Simulation summary

lanthanum yttrium oxide (LaYO₃) (space group P3̄m1), 2 + 2 superlattice by PBEsol -> cell volume per atom 14.6 Å³ per atom
LaScO3 (space group P63/mmc) by PBE -> cell volume per atom 15.3 Å³ per atom; vs expt.: LaScO3 (Pnma): volume = 13.31 Å³/atom (diffraction)
LaTeCl (space group Pnma) by MACE-MPA-0 (machine-learned potential) -> cell volume per atom 28.7 Å³ per atom
face-centered cubic palladium by PBEsol -> cell volume per atom 14.6 Å³ per atom; vs expt.: volume = 14.71 Å³/atom (diffraction)
SnNi₃ (space group Pmmn) by PBEsol -> cell volume per atom 12.4 Å³ per atom; vs expt.: SnNi3 (Fm-3m): volume = 13.37 Å³/atom (diffraction)
MoWSSe₃ (space group P3m1), 1 + 1 superlattice by CHGNet 0.3.0+D3(BJ) (machine-learned potential) -> cell volume per atom 19.3 Å³ per atom
In₃AlAs₄ (space group Cm) by PET-MAD-S 1.6 (machine-learned potential) -> cell volume per atom 26.9 Å³ per atom
HfGe (space group P6₃/mmc) by PET-MAD-S 1.6 (machine-learned potential) (remark: doubtful: it relaxed to a cell whose proportions differ from the given one's by over 8%) -> cell volume per atom 20.4 Å³ per atom